Computed values

- AcSn₂Br₇ [Pm, No. 6]: HSE06 computed band gap 2.91 eV
- MgAlCrO4 [P-4m2]: r2SCANh computed band gap 4.85 eV
- Bi2O2Se [R-3]: r2SCAN+D4 computed band gap 1.87 eV
- TlCd(NO₂)₃ [Cm, No. 8]: r²SCAN computed band gap 2.54 eV
- Mn₂V₃O₈ [R3̄, No. 148]: r2SCAN+U computed band gap 1.18 eV
- B₂O₃-I: DD-r2SCANH computed band gap 11.07 eV; vs measured: band gap = 9.0 eV (α, hexagonal)
- Y₃Ni₃Bi₂Sb [P3m1, No. 156]: r²SCAN computed band gap 0.33 eV
- Ca₃La₂Sb₄ [P3̄m1, No. 164]: r2SCAN+rVV10 computed band gap 0.66 eV
- BAsO₃ [Pbcm, No. 57]: r²SCAN computed band gap 3.54 eV
- VO₂(B): r2SCAN+U computed band gap 0.00 eV; vs measured: band gap = 0.6 eV (give or take 0.1, in a phase that strain holds, at an unstated temperature, by infrared spectroscopy and ellipsometry, on a twinned crystal)
- CaMn2O4 [C2221]: r2SCAN+U+rVV10 computed band gap 1.29 eV
- CsCuBr2 [C2/c]: an optimally tuned hybrid with spin-orbit coupling computed band gap 4.86 eV
- Tl2Cu2HfTe4 [C222]: DD-r2SCANH with spin-orbit coupling computed band gap 1.00 eV
- Li₂TiGeO₅ [P1̄, No. 2]: r²SCAN computed band gap 3.36 eV
- HfIrSb [P6̄2m, No. 189]: HSE06 computed band gap 0.00 eV
- Cs₃Sb₇ [R3m, No. 160]: HSEsol computed band gap 1.68 eV